DFT results

Calculations on Ta3C2N [P63mc] with r2SCAN yield an atomic volume of 11.1 Å^3/atom.
Calculations on orthorhombic barium orthothiosilicate [No. 40] with r2SCAN yield a density of 3.57 g/cm^3, an energy relative to the most stable decomposition products of 62 meV per atom and an atomisation energy per atom of 4.77 eV per atom. Experimentally, Ba2SiS4 (orthorhombic, Pnma) has a density of 3.936 g/cm³ (single crystal, X-ray density).
Calculations on rhombohedral Ca3IrO6 [No. 167] with r2SCAN yield a density of 5.07 g/cm^3, an energy relative to the most stable decomposition products of 30 meV per atom and an atomisation energy per atom of 5.38 eV per atom.
Calculations on K10Cu3O7 [P1] with r2SCAN yield a calculated band gap of 0.84 eV.
Calculations on rhombohedral PbMgF6 [No. 148] with HSE06 yield a magnetization M of 0.00 Bohr magnetons per atom.
With PBE, we obtain for cubic LiTaCoGa [No. 216] an E_f of -0.31 eV per atom.
With r2SCAN, we obtain for Nb2O2F3 [C2/c] (remark: the magnetic order is undecided) a magnetization M of 0.00 Bohr magnetons per atom.
Calculations on Mg2(OH)3Br [R-3m] with PBE yield a density of 2.76 g/cm^3, an energy relative to the most stable decomposition products of -41 meV per atom and an atomisation energy per atom of 4.01 eV per atom.
With r2SCAN, we obtain for monoclinic salt of tartar [No. 15] a density of 1.90 g/cm^3, an energy relative to the most stable decomposition products of 82 meV per atom and an atomisation energy per atom of 4.80 eV per atom. As measured, K2CO3 (P21/c) has a density of 2428 kg/m³ (293 K).
With r2SCAN, we obtain for NaCl-type strontium monosulfide a magnetization M of 0.00 Bohr magnetons per atom.
With r2SCAN, we obtain for K2UTcO6 [R-3m] an atomic volume of 15.3 Å^3/atom.
With HSE06, we obtain for orthorhombic PdVO3 [No. 63] a calculated band gap of 2.06 eV.
Calculations on WB [Fm-3m] with r2SCAN yield an atomic volume of 11.0 Å^3/atom. In the lab, WB (I41/amd) shows a volume of 10.27 Å³/atom (diffraction).
With r2SCAN, we obtain for orthorhombic Ba2CdScTe4I [No. 36] a density of 5.46 g/cm^3, an energy relative to the most stable decomposition products of 43 meV per atom and an atomisation energy per atom of 3.72 eV per atom.
Calculations on Li4Zn2Si3 [I-4] with r2SCAN yield a calculated band gap of 0.34 eV.
With PBE, we obtain for Zr2Os3Ir [P63/mmc] an atomic volume of 17.0 Å^3/atom.
Calculations on trigonal strontium magnesium tantalate [No. 164] with r2SCAN yield an E_f of -3.31 eV per atom.
Calculations on trigonal bismuth orthoarsenate [No. 152] with PBE yield a density of 5.51 g/cm^3 and an atomisation energy per atom of 4.29 eV per atom. Experimentally, BiAsO4 (rooseveltite, monazite type, P21/c) has a density of 6.86 g/cm³.
Calculations on TcN [R3m] with r2SCAN yield a modulus of rigidity of 78 GPa and an elastic modulus (E) of 213 GPa.
Calculations on WOI3 [P42/mnm] with r²SCAN+rVV10 yield a density of 6.39 g/cm^3, an energy relative to the most stable decomposition products of -20 meV per atom and an atomisation energy per atom of 3.89 eV per atom.
With PBE, we obtain for monoclinic LiIn2AlS5 [No. 4] an atomisation energy per atom of 3.64 eV per atom.
Calculations on triclinic GeB4O7 [No. 1] with r2SCAN yield a density of 3.72 g/cm^3, an energy relative to the most stable decomposition products of 36 meV per atom and an atomisation energy per atom of 6.36 eV per atom.
Calculations on monoclinic IrBr2F4 [No. 12] with r2SCAN yield a max. atomic moment of 0.77 Bohr magnetons, a magnetization of 0.00 T, a Fermi-level spin polarization magnitude of 0.0 % and an E(lowest non-FM order) − E(FM) of -5 meV per magnetic atom.
With r²SCAN+rVV10, we obtain for Mg2FeH4 [Cmcm] an atomic volume of 8.9 Å^3/atom.